Calculated properties

PBEsol gives orthorhombic LuMoN3 (Ama2) a computed E_gap of 0.90 eV. HSE06 predicts that HfSnO4 (Cmmm) has a computed E_gap of 4.12 eV. MEAM (force field) gives tetragonal Pd4Ni (I4/mmm) (+2% strain applied along the [110] axis) an average volume per atom of 14.1 Å³/atom. LDA gives tetragonal PbGeP2 (I-42d) (remark: without LO-TO splitting) an ω_max(Γ) of 375 1/cm. r2SCAN predicts that monoclinic CuHg2GaTeS3 (Cm) has a density of 6.514 g/cm3, an average nearest-neighbor distance ⟨d_NN⟩ of 2.406 Å, a length of lattice vector a of 8.186 Å, a unit cell dimension b of 7.988 Å, a c-axis lattice parameter of 7.181 Å and a β (conventional cell) of 124.6 degrees. r2SCAN gives NbAgRu (P63/mmc) a D(E) averaged from about 0.2 eV below to about 0.2 eV above E_F of 1.114 states/eV per atom. LDA gives hexagonal HfZrGeN (P-6m2) a D(E) averaged from about 0.2 eV below to about 0.2 eV above E_F of 0.390 states/eV per atom. r2SCAN gives tetragonal Pb2SnGeP4 (I-4) (lattice parameters set to Cd2SnGeP4 values) a D(E) averaged from about 0.2 eV below to about 0.2 eV above E_F of 0.280 states/eV per atom. rev-vdW-DF2 gives trigonal ordered SnS1.5Te0.5 (P3m1) an average volume per atom of 25.6 Å³/atom. PET-OMAD-S (machine-learned potential) gives Ti3InZn2 (P4/mmm) a bulk modulus of 111 GPa. PET-MAD-S 1.6+D3(BJ) (machine-learned potential) gives BSeF (R3m) (remark: without LO-TO splitting) an ω_max(Γ) of 1168 1/cm. PBEsol gives trigonal SrAl2C2 (P-3m1) a static relative permittivity of 22.5. r2SCAN gives tetragonal Y2SiSe (P4/mmm) a phonon resistivity ρ_ph perpendicular to c at T = 300 K of 20.56 uOhm cm, a phonon resistivity ρ_ph parallel to c at T = 300 K of 20.63 uOhm cm, a λ_ep of 0.128 and an electronic mean free path at T = 300 K of 21.10 nm. PBEsol predicts that tetragonal LaPtZnAl2 (I4mm) has a resistivity–mean free path product in the basal plane of 11.12 10⁻¹⁶ Ω m², a ρλ along the c-axis of 21.29 10⁻¹⁶ Ω m², a Poisson's ratio (Voigt–Reuss–Hill average) of 0.324, a polycrystalline P-wave velocity of 4.405 km/s, a v_t (polycrystal) of 2.249 km/s and a Debye temperature derived from elastic moduli of 279.1 K. PBEsol+DMFT predicts that tetragonal MgTaCo2 (P4/mmm) (+0.8% biaxial strain parallel to (001)) has a largest local d moment surviving at long times in the paramagnet of 0.348 μB, an instantaneous d-shell moment (maximum over sites) of 1.436 μB and an effective mass enhancement of 1.625. r2SCAN gives SrPdIn (P-6m2) a D(E) averaged from about 0.2 eV below to about 0.2 eV above E_F of 0.630 states/eV per atom, a Fermi velocity averaged over the Fermi surface of 5.936 10⁵ m/s, a Drude plasma energy ħω_p averaged over directions of 5.480 eV, an intraband plasma energy for polarisation parallel to the basal plane of 5.903 eV, an intraband plasma energy for polarisation parallel to the c axis of 4.516 eV and an orientationally averaged ρλ figure of merit of 12.69 10⁻¹⁶ Ω m². SCAN predicts that KNa2TlBr2Cl2 (P2/m) (remark: doubtful: it includes the strain energy of another functional's geometry) has an alloy formation enthalpy from the P2/m parent compounds KNa2TlCl4 and KNa2TlBr4 of 11.98 meV per atom. PBEsol gives zinc-blende CdTe (F-43m) (-1.6% uniaxial strain along [110]) a lowest zone-centre optic mode frequency (negative when imaginary) of 142.4 1/cm. HSE06+D3(BJ) gives triclinic Ta2TiSnS8 (P-1) a ΔH_f of -1.10 eV per atom. optB88-vdW predicts that tetragonal V8Ir (I4/mmm) has a computed E_gap of 0.00 eV. r²SCAN-L gives tetragonal Ni2P (I4/mcm) (under 8 GPa pressure) (remark: doubtful: it relaxed to a cell whose proportions differ from the given one's by over 8%) a D(E) averaged from about 0.2 eV below to about 0.2 eV above E_F of 0.548 states/eV per atom. HISS predicts that tetragonal Hf2GeAs3 (P-4m2) has an average volume per atom of 18.3 Å³/atom. r2SCAN gives chalcopyrite CuAlS2 a static relative permittivity of 7.9. In the lab, it shows a static permittivity of 7. PET-OMat-S (machine-learned potential) gives trigonal CoAg3C6P6 (P-31m) (remark: doubtful: it relaxed to a cell whose proportions differ from the given one's by over 8%) a ΔH_f of 1.08 eV per atom.